DFT results

We ran PBEsol on a neutral vacancy on the O sublattice in manganese(II,III) oxide [I4₁/a, #88] (28-atom host supercell) and found that its net spin magnetic moment per cell is 11.98 μ_B and its maximum site-projected spin moment is 3.634 μ_B. We ran HSEsol on the (010) surface of MgHg2Te3 [Imm2] (13.8 Å film) and found that its E_vac − E_VBM is 5.77 eV. We ran PET-OMat-S (machine-learned potential) on the As2 Pd1 Zr1(100) surface [P4/nmm, #129] (9.7 Å thick) and found that its E_surf is 1.07 J/m2. When the (100) surface of Zr4RhGa [I422] (16.6 Å film) is calculated with LDA, the density of electronic states g(E) within roughly 0.2 eV on either side of the Fermi level is 1.041 states/eV per atom. We ran vdW-DF2 on a neutral H interstitial in Ba1 Bi3 Pd2 [R3̄m, #166] (24-atom host supercell) and found that its density of electronic states g(E) within roughly 0.4 eV on either side of the Fermi level is 0.412 states/eV per atom. When the As2 O6 Ra1(112̄0) surface [P3̄1m, #162] (9.9 Å thick) is calculated with r2SCAN+D3(BJ)-ATM, the calculated VBM–CBM gap is 3.58 eV. We ran AM05 on CaHf2Ni9 [C2/m] and found that its density of electronic states g(E) within roughly 0.4 eV on either side of the Fermi level is 1.103 states/eV per atom and its maximum site-projected spin moment is 0.000 μ_B. When a freestanding sheet of Se8 Sn1 Ta1 Zr2 [Pm, #6] (2-layer stack) is calculated with r2SCAN+D3(BJ)-ATM, the cleavage energy is 0.30 J/m2. We ran SG4 on the (001) surface of Au6Ag5Cu [Immm] (6.1 Å film) and found that its E_vac − EF is 4.59 eV. When a (001)-cut slab of cesium borohydride (around 14 Å in thickness, indices relative to the ordered structure's axes, outermost H exchanged for F) is calculated with HSE06, the calculated direct band gap is 6.380 eV. We ran LDA on a Sb atom occupying a Zr lattice site in monoclinic zirconia [P2₁/c, #14] (1 in every 16 substituted) and found that its calculated largest gap near EF is 1.641 eV and its calculated electronic gap between occupied and empty levels is 0.117 eV. In experiments on undoped ZrO2 (P21/c), the band gap is 5.5 eV. We ran r2SCAN+SOC on Pb substituting for Ge in Ti2TaGe [P4/mmm] (1 in 8) and found that its density of electronic states g(E) within roughly 0.4 eV on either side of the Fermi level is 0.769 states/eV per atom. When Ac1 Cs1 S2 [R3m, #160] is calculated with PET-MAD-S 1.6 (machine-learned potential), the softest optical mode frequency at q = 0 (negative if unstable) is 52.09 cm-1. We ran r2SCAN on the (100) surface of MgZn2S2Te [Imm2] (8.0 Å film) and found that its E_vac − E_VBM is 5.49 eV. We ran rVV10 on a neutral vacancy on the S sublattice (site 3 of 3) in Hf1 Pt3 S3 Se5 [Cm, #8] (24-atom host supercell) (remark: doubtful: it relaxed to a cell whose proportions differ from the given one's by over 8%) and found that its density of electronic states g(E) within roughly 0.4 eV on either side of the Fermi level is 0.242 states/eV per atom. We ran WC on the K1 Rh1 Se2(112̄0) surface [R3m, #160] (7.7 Å thick) (remark: doubtful: it includes the strain energy of another functional's geometry) and found that its E_surf is 0.75 J/m2.